With DFT (r2SCAN), we obtain for orthorhombic In4AgCuAs2Te4 (space group No. 21) a volume of 30.9 Å³/atom. With hybrid DFT (HSE06), we obtain for a neutral ruthenium vacancy defect (v_Ru) (next to 4 Al and 4 Nb) in tetragonal Al3Ru6Nb2Ti (space group No. 139) (24-site supercell, all Δμ = 0 relative to the elemental phases) (remark: doubtful: it includes the strain energy of another functional's geometry) a formation energy of 2.96 eV. Calculations on a neutral iodine vacancy defect (v_I) in trigonal MnKSbI6 (space group No. 149) (supercell size: 27 atoms) with DFT (r2SCAN) (remark: doubtful) yield a calculated widest gap near the Fermi level of 0.974 eV. With hybrid DFT (HSE06), we obtain for orthorhombic Al6As5Sb (space group No. 25) a calculated widest gap near the Fermi level of 1.490 eV and a calculated gap between filled and empty levels of 1.490 eV. With DFT (r2SCAN), we obtain for a tellurium-on-sulfur substitution (Te_S) (next to 1 Cu and 3 Ti) in rhombohedral CrTi3Cu2S8 (space group No. 166) (1-in-16 replacement) (remark: not the ground state) a density of states within about 0.4 eV of the Fermi level of 0.390 states/eV per atom and a largest spin moment on one atom of 2.885 μB. Calculations on tetragonal SnGaPt4Y4 (space group No. 83) with TPSS yield a density of states within about 0.4 eV of the Fermi level of 0.589 states/eV per atom. With TASK, we obtain for the (110) surface of NbMnFeAl (space group F-43m) (6.2 Å film) a magnetic moment of 1.05 μB/atom. Calculations on an oxygen-on-fluorine substitution (O_F) (site 1 of 3) in monoclinic ZnCuF5 (space group No. 15) (1-in-20 replacement) with r2SCAN+D4 (remark: not the ground state; doubtful: it includes the strain energy of another functional's geometry) yield a substitution energy of 2.69 eV. Calculations on a tin-on-chromium substitution (Sn_Cr) (12-fold site) in monoclinic CrLaOSe2 (space group No. 12) (1-in-6 replacement) with hybrid DFT (HSE06) yield a net spin moment of the cell of 14.99 μB and a largest spin moment on one atom of 3.189 μB. Calculations on the (110) surface of YScCu2 (space group P4/mmm) (9.4 Å film) with r2SCAN+SOC (remark: doubtful) yield a density of states within about 0.2 eV of the Fermi level of 0.948 states/eV per atom. With PET-OMat-S (machine-learned potential), we obtain for a (10-11) slab of rhombohedral AgPd2Y4 (space group No. 166) (8.4-Å-thick slab) a surface energy of 0.73 J/m2. With hybrid DFT (HSE06), we obtain for a neutral rhodium-on-boron antisite (Rh_B) in tetragonal CoRh2ScB (space group No. 123) (supercell size: 30 atoms) a density of states within about 0.4 eV of the Fermi level of 0.215 states/eV per atom, a spin polarisation near the Fermi level of -26.62 %, a net spin moment of the cell of 10.54 μB and a largest spin moment on one atom of 2.153 μB. With SevenNet-0 (machine-learned potential), we obtain for tetragonal SnIn2Ti5 (space group No. 139) a shear modulus (Hill average) of 20.42 GPa, a Young's modulus (Hill average) of 57.27 GPa, an elastic constant C11 of 113.5 GPa, an elastic constant C12 of 88.04 GPa, an elastic constant C13 of 87.44 GPa and an elastic constant C33 of 128.5 GPa. Calculations on Zr substituting for La (8-fold site) in LaTaN2O (space group Pmc21) (1 in 8) with hybrid DFT (HSE06) yield a calculated widest gap near the Fermi level of 1.837 eV and a calculated gap between filled and empty levels of 0.000 eV. When undoped LaTaN2O (phase not stated) is measured, the optical gap is 2.0 eV (powder, diffuse reflectance onset). Calculations on Co2FeAl (space group I4/mmm) with r2SCAN+rVV10 yield a density of states within about 0.4 eV of the Fermi level of 0.369 states/eV per atom, a spin polarisation near the Fermi level of 2.86 % and a largest spin moment on one atom of 2.941 μB. Experiment gives CoFe0.5Al0.5 (Pm-3m) an ordered moment of 2.68 μB (film, 10 nm, for Fe, 300 K, XMCD sum rules). Calculations on a (001) slab of monoclinic ZnTlCl3 (space group No. 12) (9.7-Å-thick slab) with hybrid DFT (HSE06) yield a calculated smallest direct gap of 5.306 eV.